Compound, Space group, System, Theory, Remark, Result, experiment
ordered Sn0.5Ge0.5O2, #113, +4.5% [001]/[110] shear strain, HSE06@PBE, -, calculated smallest direct gap 2.771 eV, -
ordered CuAl0.5In0.5Te2, #82, -, PBEsol+D3(BJ), -, hole mass (harmonic mean over directions) 0.143 m_e, -
CdSSnTe, #38, -, LDA, -, density of states within about 0.2 eV of the Fermi level 0.186 states/eV per atom; mean Fermi velocity 5.501 10⁵ m/s, -
zinc-blende Sn0.5Ge0.5, -, -, optB88-vdW, -, volume 30.2 Å³/atom, -
2H-silver indium oxide, #194, -, LDA, without LO-TO splitting, top optical phonon 670 cm-1, "AgInO2 (3-layer polytype, R-3m): highest zone-centre phonon = 614 cm⁻¹ (powder, Raman)"
InGaO3, R-3, +0.8% uniaxial strain along [0001], PBEsol, -, "energy relative to the unstrained cell 0.284 meV/atom; uniaxial stress, positive in tension 1.732 GPa", -
Cd2SeTe, P3m1, "-1.5% biaxial strain in the (11-20) plane, other dimensions held", LDA, -, "energy relative to the unstrained cell 5.503 meV/atom; mean in-plane stress, positive in tension -1.813 GPa", -
BiGeSbTe4, #166, P = 4 GPa, LDA, -, volume 28.2 Å³/atom, -
chalcopyrite CuInS2, I-42d, -1% biaxial strain in the (001) plane, PBE, -, strain normal to the (001) plane 1.289 %, -
CuI (copper iodide), #156, "under biaxial strain of +2% in the (0001) plane, other dimensions fixed", GLLB-SC, -, hole mass (harmonic mean over directions) 0.622 m_e, "unstrained CuI (γ, F-43m): hole mass = 1.4 m_e"
chalcopyrite silver thiogallate, -, +1% isotropic strain within the (001) plane, PBE0@PBE, -, calculated smallest direct gap 2.654 eV, "unstrained AgGaS2 (chalcopyrite, I-42d): band gap = 2.6 eV (direct, approximate)"
SSeTi, #186, -, rSCAN, -, density of states within about 0.2 eV of the Fermi level 0.206 states/eV per atom, -